| Compound | Symmetry | System | Functional | Remark | Result | experiment |
|---|---|---|---|---|---|---|
| Na4InFe3O8 | C2/m, #12 | - | r²SCAN | - | net magnetic moment 0.3 μB/atom | - |
| lutetium scandate | R3m, #160 | - | rev-vdW-DF2 | doubtful: the cell isn't fully relaxed | volume 13 Å³/atom | - |
| ordered V5Sn1.5Si1.5 | P-62m, #189 | -3.6% biaxial strain in the (10-10) plane, other dimensions held | r²SCAN | doubtful | energy relative to the unstrained cell 49.69 meV/atom | - |
| Ba4ZrSnO8 | C2/m, #12 | - | rigid-ion Morse (force field) | - | lowest optical phonon at the zone centre (negative if imaginary) 82.41 cm⁻¹ | - |
| ordered Sn0.25Ge0.75O2 | C2/m, #12 | -1% uniaxial strain along [001] | DFT-LDA | - | volume 10 Å³/atom | - |
| CSi7 | P-4m2 | - | SevenNet-0 (machine-learned potential) | - | shear modulus (Hill average) 41.52 GPa; Young's modulus (Hill average) 109.3 GPa; elastic constant C11 138.0 GPa; elastic constant C12 66.48 GPa; elastic constant C13 83.05 GPa; elastic constant C33 159.6 GPa | - |
| germanium monosulfide | - | nanosheet, +2% biaxial strain in its plane | GGA-PBE | - | ionization energy 5.2 eV | - |
| Ga2Al2P3As | Amm2, #38 | +1.8% shear strain between [001] and [010] | GGA-PBEsol | - | lowest optical phonon at the zone centre (negative if imaginary) 65.85 cm⁻¹; mean electronic relative permittivity 9.918; long-wavelength refractive index (mean over directions) 3.149 | - |
| CrTiNbN3 | P3m1, #156 | - | PET-OMat-S (machine-learned potential) | - | volume 10 Å³/atom | - |
| Sr2CdTeO6 | C2/m, #12 | - | GGA-PBEsol | doubtful | hole mass (harmonic mean over directions) 1.450 m_e | - |
| Ti2CoNiGe2 | Pmn21 | - | PET-OMat-S (machine-learned potential) | without LO-TO splitting | highest zone-center phonon frequency 304 cm-1 | - |
| Zn6SeSTe4 | P3, #143 | - | Stillinger-Weber (force field) | - | bulk modulus 76 GPa | - |
| AlWCo6 | P4/mmm, #123 | - | GGA-PBE | - | net magnetic moment 0.1 μB/atom | - |
| TlSe-type KInS2 | - | - | r²SCAN | - | calculated smallest direct gap 2.749 eV | - |
| wurtzite InN | P63mc | - | PBEsol0 | - | calculated smallest direct gap 1.170 eV | band gap = 0.7 eV (photoluminescence) |
| BaSrZr2S6 | P-6m2 | - | SCAN | doubtful: it includes the strain energy of another functional's geometry | formation energy -2.0 eV/atom | - |